Compound  Symmetry  System  Theory  Remark  Valence band maximum below the vacuum level [eV]  experimental value
WTiO4  P21/c  (001) surface, 9.9 Å film  GGA-PBE  -  4.87  -
cubic K2S (dipotassium sulfide)  Fm-3m, no. 225  (111) slab, t_film = 17.2 Å  PW91  -  3.26  -
Pb2SSe  P4/nmm  (100) surface, 8.6 Å film  HSE  -  4.86  -
trigonal SnO2 (tin(IV) oxide)  P3_221, no. 154  (0001) slab, t_film = 8.3 Å  SCAN  -  7.73  SnO2 (rutile, P42/mnm): ionisation energy = 8.5 eV
monoclinic SiO2 (silicon(IV) oxide)  Cc, no. 9  (010) slab, t_film = 4.4 Å  LDA  -  8.73  SiO2 (amorphous): ionisation energy = 9.4 eV
SnGe  P63mc  (11-20) surface, 4.3 Å film, hydrogen-capped  GGA-PBEsol  -  5.32  -
KAlF4  I-4m2  (100) surface, 18.3 Å film  HSE06@PBE  -  10.73  -
ε-InSe  P-6m2  sheet, 3 layers  PBE+D3(BJ)  -  5.48  -
ZnGa2S4  R-3m  sheet, 2 layers  revPBE+D3(BJ)  -  5.16  -
tetragonal Y2ScInN4(100)  I-4m2, no. 119  t_film = 4.8 Å  PBE0+D3(BJ)  -  4.30  -
tetragonal SnSiO4(110)  I4_1/amd, no. 141  t_film = 4.6 Å  GGA-PBE  -  7.89  -
WMoTe4  Cm  sheet, 1 layer  vdW-DF2  -  5.08  -
orthorhombic Na2TeO3 (sodium tellurate(IV))  Pma2, no. 28  (100) slab, t_film = 10.6 Å  r²SCAN  -  4.20  -
B1 silver monochloride(001)  -  t_film = 16.6 Å  r²SCAN  -  5.72  AgCl (Fm-3m): ionisation energy = 7.55 eV (UPS)
NaYO2  R-3m  (11-20) surface, 6.8 Å film  GGA-PBE  -  4.23  -
orthorhombic caesium lead bromide(010)  -  t_film = 6.8 Å  GGA-PBEsol  -  5.85  CsPbBr3 (perovskite, Pnma): ionisation energy = 5.5 eV (film, ultraviolet photoelectron spectroscopy)
monoclinic InTe (indium(II) telluride)  C2/m, no. 12  (110) slab, t_film = 8.3 Å  HSEsol  -  5.60  -
orthorhombic In2SeS(100)  Pmn2_1, no. 31  t_film = 4.0 Å  RPBE  -  5.36  -
trigonal CdHgTe2(11-20)  P3m1, no. 156  t_film = 7.0 Å  PW91  -  5.35  -
cubic BaCl2  Fm-3m  (111) surface, 4.3 Å film  LDA  -  7.11  -
cubic C (carbon)  Fd-3m, no. 227  (111) slab, H-passivated thin film, t = 16.5 Å  PBE+D3(BJ)  -  3.48  -
orthorhombic Ag2Se (disilver selenide)  Cmcm, no. 63  (100) slab, t_film = 9.0 Å  LAK  -  5.68  -
zircon-type thorium(IV) silicate(110)  -  t_film = 5.0 Å  r2SCAN+SOC  -  7.06  -
hexagonal InS (indium(II) sulfide)  P6_3/mmc, no. 194  sheet, 2L  PBE+D3(BJ)  -  6.13  -
monoclinic GeSiO4(001)  P2_1, no. 4  t_film = 7.0 Å  vdW-DF-C09  -  7.96  -
hexagonal ZrSiC2(10-10)  P6_3mc, no. 186  t_film = 5.7 Å  GGA-PBEsol  -  3.04  -
monoclinic WSSe  Cm, no. 8  sheet, 2L  PBE+D3(BJ)  doubtful  5.08  -
tetragonal MgZnO2(001)  I4_1/amd, no. 141  t_film = 4.3 Å  LDA  -  5.03  -
rhombohedral CsKBr2(11-20)  R-3m, no. 166  t_film = 5.0 Å  WC  -  5.71  -
rhombohedral CaPbTe2(11-20)  R-3m, no. 166  t_film = 9.0 Å  PBE0@PBE  -  5.31  -
LiSbTe2  R-3m  (11-20) surface, 4.3 Å film  PBE+D3(BJ)  -  4.38  -
rhombohedral MgZnTe2(11-20)  R3m, no. 160  t_film = 6.6 Å  HSE06@PBE  -  5.90  -